First-principles data

Q: What does revPBE give for NbRu3O8 (space group Cmmm) (-1.5% uniaxial strain along [100])?
A: The volume per atom is 11.2 Å³ per atom.

Q: What does PBEsol+U give for NaLuTi2O6 (space group Amm2)?
A: The volume per atom is 11.5 Å³ per atom.

Task: estimate the CHGNet 0.3.0 (machine-learned potential) result for CuAu-type In0.5Ga0.5As.
Answer: volume per atom 26.7 Å³ per atom

Task: estimate the MACE-MPA-0+D3(BJ) (machine-learned potential) result for PbZnSeTe (space group R3m).
Answer: volume per atom 32.4 Å³ per atom

Q: What does PET-OMAD-S (machine-learned potential) give for Ge2Sc2S2Te3 (space group Cm)?
A: The volume per atom is 25.0 Å³ per atom.

Task: estimate the PBE result for Sc2YLuO6 (space group Pm) (remark: doubtful).
Answer: volume per atom 13.5 Å³ per atom

Task: estimate the SevenNet-l3i5 (machine-learned potential) result for ScGe2TaO6 (space group Fm-3m) (at 12 GPa).
Answer: volume per atom 12.2 Å³ per atom

Q: What does PBE give for Ta2WZrSi4 (space group Pmm2)?
A: The volume per atom is 16.4 Å³ per atom.

Task: estimate the r2SCAN result for PdCoSi4 (space group R-3m) (at 1.5 GPa).
Answer: volume per atom 13.9 Å³ per atom

As measured, Si3N4 (P63/m) has a volume of 10.39 Å³/atom (200 K, diffraction).
Task: estimate the non-SCC DFTB (tight binding) result for willemite-II Si3N4.
Answer: volume per atom 9.5 Å³ per atom

Q: What does PET-OMAD-S (machine-learned potential) give for ordered Ta0.5Nb0.5N (space group P-6)?
A: The volume per atom is 11.3 Å³ per atom.

When HfSiO4 (I41/amd) is measured, the volume is 10.73 Å³/atom (diffraction).
Task: estimate the PBE result for HfSiO4 (space group P-4m2).
Answer: volume per atom 10.4 Å³ per atom